{"formula": "WMoSe4", "sg": "R3m", "xc": "DFT (LDA)", "calculated band gap [eV]": 0.8, "experiment": "Mo0.5W0.5Se2 (monolayer, P63/mmc): optical gap = 1.57 eV (monolayer, 300 K, photoluminescence)"}
{"formula": "Sc2S3", "sg": "C2/m", "case": "-2.25% uniaxial strain along [010]", "xc": "DD-r2SCANH", "calculated band gap [eV]": 2.3, "experiment": "unstrained Sc2S3 (Fddd): band gap = 2.8 eV"}
{"formula": "InGa3P2Sb2", "sg": "P3m1", "case": "on the lattice of InAl3P2Sb2", "xc": "HISS", "remark": "doubtful", "calculated band gap [eV]": 0.3}
{"formula": "YV2Ge2", "sg": "I4/mmm", "xc": "mBEEF", "calculated band gap [eV]": 0.0}
{"formula": "HgTl2Cl2", "sg": "I4/mmm", "xc": "hybrid DFT (HSE06)", "calculated band gap [eV]": 3.0}
{"formula": "33R-SiC", "case": "-1.5% (0001) biaxial strain", "xc": "hybrid DFT (HSE06)", "calculated band gap [eV]": 2.8, "experiment": "unstrained SiC (33R, R3m): band gap = 3.0 eV"}
{"formula": "BaCaP2As2", "sg": "P-1", "xc": "DFT (r2SCAN)", "calculated band gap [eV]": 0.0}
{"formula": "TiSiC2", "sg": "P-4m2", "case": "under 5 GPa", "xc": "GLLB-SC", "calculated band gap [eV]": 1.6}
{"formula": "Ge3As4", "sg": "Fd-3m", "xc": "r2SCAN+SOC", "calculated band gap [eV]": 0.0}
{"formula": "In2Al3As2Sb3", "sg": "Imm2", "xc": "r2SCAN+rVV10", "calculated band gap [eV]": 0.9}
{"formula": "Ta3W2Rh", "sg": "P4/mmm", "xc": "hybrid DFT (HSE06)", "calculated band gap [eV]": 0.0}
{"formula": "tetragonal SiS2", "sg": "I-42d", "xc": "hybrid DFT (HSE06)", "calculated band gap [eV]": 4.2}
{"formula": "Hg2InAlI4", "sg": "P1", "case": "+2.25% biaxial strain in the (001) plane", "xc": "hybrid DFT (HSE06)", "calculated band gap [eV]": 2.6}
{"formula": "half-Heusler HfPdSn", "sg": "F-43m", "case": "-2.4% biaxial strain in the (111) plane", "xc": "TASK", "calculated band gap [eV]": 0.4}
{"formula": "SrAuAl3", "sg": "I4mm", "xc": "HISS+SOC", "calculated band gap [eV]": 0.0}
{"formula": "Sc2CuAl", "sg": "Amm2", "xc": "vdW-DF3-opt2", "calculated band gap [eV]": 0.0}
{"formula": "MgZn2S2Te", "sg": "Imm2", "case": "-0.8% strain applied along the [100] axis", "xc": "GLLB-SC", "calculated band gap [eV]": 2.2}
{"formula": "PbO2", "sg": "I41/amd", "xc": "hybrid DFT (HSE06)", "remark": "doubtful", "calculated band gap [eV]": 0.8, "experiment": "PbO2 (β, P42/mnm): optical gap = 1.7 eV"}
{"formula": "Al3P2As", "sg": "I-4m2", "case": "+1% (110) biaxial strain", "xc": "GW (G₀W₀@PBE)", "calculated band gap [eV]": 2.1}
{"formula": "Ti2WAl3", "sg": "P2/m", "xc": "HSE12s+SOC", "calculated band gap [eV]": 0.0}
{"formula": "Ir2CdAl", "sg": "P4/mmm", "xc": "BLYP", "calculated band gap [eV]": 0.0}
{"formula": "BaMgAu2", "sg": "R-3m", "xc": "HSE12s", "calculated band gap [eV]": 0.0}
{"formula": "Hg2Zn3SSe4", "sg": "R3m", "case": "+3.6% (11-20) biaxial strain", "xc": "r2SCAN+SOC", "calculated band gap [eV]": 0.0}
{"formula": "Ba2SrPbSe4", "sg": "P2/m", "case": "+0.75% (001) biaxial strain", "xc": "hybrid DFT (HSE06)", "calculated band gap [eV]": 2.9}
{"formula": "CoSb3", "sg": "Im-3", "case": "at 1 GPa", "xc": "hybrid DFT (HSE06)", "calculated band gap [eV]": 0.7, "experiment": "CoSb3 (skutterudite, Im-3) at ambient pressure: band gap = 0.2 eV (approximate value)"}
{"formula": "NaGaSTe", "sg": "P-3m1", "xc": "r2SCAN+D3(BJ)", "calculated band gap [eV]": 0.0}
{"formula": "orthorhombic BaSi2", "case": "+1.5% strain applied along the [001] axis", "xc": "DD-r2SCANH", "calculated band gap [eV]": 1.4, "experiment": "unstrained BaSi2 (Pnma): band gap = 1.3 eV"}
{"formula": "Sc2HfN", "sg": "Immm", "case": "-1.2% biaxial strain in the (001) plane", "xc": "DFT (LDA)", "calculated band gap [eV]": 0.0}
{"formula": "BaMgO2", "sg": "P4/nmm", "xc": "hybrid DFT (HSE06)", "calculated band gap [eV]": 4.2}
{"formula": "Ba2LaTaO6", "sg": "R-3", "xc": "hybrid DFT (HSE06)", "calculated band gap [eV]": 5.2}
{"formula": "YTiPO", "sg": "P4/nmm", "xc": "rMS-RPBEl", "calculated band gap [eV]": 0.0}
{"formula": "In5P2As3", "sg": "C2", "xc": "hybrid DFT (HSE06)", "calculated band gap [eV]": 0.8, "experiment": "In5P2As3 (alloy, F-43m): band gap = 0.79 eV (film, 77 K, photoluminescence)"}